## GdH2Br (R-3m)
DFT-HSE06 results
theoretical band gap: 2.5 eV
measured: GdH2Br (phase not stated): band gap = 2.66 eV

## BaCa2BiAs (P4mm)
r2SCAN+rVV10 results
theoretical band gap: 1.6 eV

## Na5H7Se4O18 (P-1)
DFT-HSE06 results
theoretical band gap: 5.7 eV

## SrZn3 (Cmcm)
DFT-r2SCAN results
theoretical band gap: 0.0 eV

## C16H20N2O6 (P-1)
DFT-HSE06 results
theoretical band gap: 4.4 eV

## Sr2InIO6 (C2/m)
DFT-HSE06 results
theoretical band gap: 1.9 eV

## Ti3Te4Se2 (P3m1)
DFT-HSE06 results
theoretical band gap: 0.0 eV

## K3ICl2 (P-3m1)
DFT-HSE06 results
theoretical band gap: 4.8 eV

## Rh2ZnSn (P4/mmm)
DFT-r2SCAN results
theoretical band gap: 0.0 eV

## SnTe3 (P4/nmm)
DFT-HSE06 results
theoretical band gap: 0.0 eV

## Ca2ZnSbN (P4/mmm)
DFT-HSE06 results
theoretical band gap: 0.0 eV

## SrTe3 (P-42_1m)
DFT-HSE06 results
theoretical band gap: 1.2 eV

## K2CoI5 (I4mm)
DFT-HSE06 results
theoretical band gap: 0.0 eV

## Ca5Rh (Pnma)
DFT-r2SCAN results
theoretical band gap: 0.0 eV

## Cs2NaPuAt6 (Fm-3m)
DFT-HSE06 results
theoretical band gap: 2.5 eV

## K4Pr3NpS8 (R-3m)
DFT-HSE06 results
remark: 4f levels left out
theoretical band gap: 1.8 eV

## AgCoF4 (P-1)
r2SCAN+U results
theoretical band gap: 0.7 eV

## Sr2MnTe2F2 (P-4m2)
DFT-HSE06 results
theoretical band gap: 2.6 eV

## TlNiInF6 (P312)
r2SCAN+U results
theoretical band gap: 4.2 eV

## AgGa4Se7 (Pmn21)
DFT-HSE06 results
theoretical band gap: 0.5 eV

## TiFeB3 (Cmcm)
DFT-r2SCAN results
theoretical band gap: 0.0 eV

## LiIn3As2Se2 (P-4m2)
r2SCAN+rVV10 results
theoretical band gap: 0.8 eV

## CaMn3O6 (Cmc21)
DFT-HSE06 results
theoretical band gap: 0.0 eV

## Ni3Cu2Ge2 (R-3m)
DFT-HSE06 results
theoretical band gap: 0.0 eV

## NaAgZrCl6 (P-31c)
r2SCAN+rVV10 results
theoretical band gap: 2.8 eV

## K4CeSm3S8 (R-3m)
DFT-HSE06 results
remark: 4f levels left out
theoretical band gap: 2.8 eV

## KPdPS4 (P42/mnm)
DFT-HSE06 results
theoretical band gap: 2.6 eV

## ZnIn2S4 (P63mc)
DFT-HSE06 results
theoretical band gap: 1.1 eV
measured: band gap = 2.29 eV (hexagonal layered, powder, UV-Vis diffuse reflectance)

## RuRh2In4 (I4/mmm)
DFT-HSE06 results
theoretical band gap: 0.0 eV

## Ag3GaAl4 (Pmn21)
DFT-r2SCAN results
theoretical band gap: 0.0 eV

## Ba3TaAs4 (Pnma)
DFT-HSE06 results
theoretical band gap: 0.0 eV

## Ba3Bi2Te2S4 (R-3m)
DFT-HSE06 results
theoretical band gap: 1.2 eV